Simulation summary

Compound	Space group	System	experiment	Functional	Remark	Total magnetic moment per atom [μB per atom]
VTiO$_{4}$	Cmmm	(010) surface plane, 13.0 Å film	-	AM05	-	0.17
Na2ReI6	R-3	sheet, 2 layers	-	DFT-LDA	-	0.33
TiCrSb2	P-3m1	(10-10) surface, 14.0 Å film	-	PW91	-	0.63
MnKP	P4/nmm	(100) surface plane, 5.7 Å film	-	GGA-PBE	not the ground state	0.85
VHfO$_{4}$	P2$_{1}$	(001) surface plane, 9.9 Å film	-	vdW-DF-cx	-	0.17
MnCdTe$_{2}$	P-3m1	(11-20) surface plane, 8.3 Å film	-	GGA-PBEsol	-	1.25
Ni$_{2}$MoFe$_{2}$	C2/m	-	-	GGA-PBE	-	1.04
PdFe	P6$_{3}$/mmc	(10-10) surface plane, 4.6 Å film	-	GGA-PBE	-	1.67
PtCrSe$_{4}$	-	two-dimensional (2D) nanosheet	-	DFT-LDA	-	0.38
CdCl2-type NiCl2	R-3m	sheet, 4 layers	-	rev-vdW-DF2	-	0.67
Mn$_{3}$MgCaO$_{8}$	Cm	-	-	TPSS	-	0.69
MnAu2	I4/mmm	-	saturation moment per atom 1.13 μB (tetragonal, in a saturating field, field-induced ferromagnetic state, fields up to 300 kOe, pulsed-field magnetization)	DFT-LDA	-	1.31
Co	Fd-3m	(001) surface plane, 4.3 Å film	-	GGA-PBEsol	-	1.85
CsFe2SiAs	I4mm	(100) surface, 5.5 Å film	-	GGA-PBE	-	0.80
GeCrTe$_{3}$	R-3	-	net moment 0.6 μB/atom (roughly, at 2 K, by SQUID magnetometry, on a single crystal)	r²SCAN	-	0.60
CoRh	C2/m	(001) surface plane, 11.8 Å film	-	GGA-PBEsol	-	1.17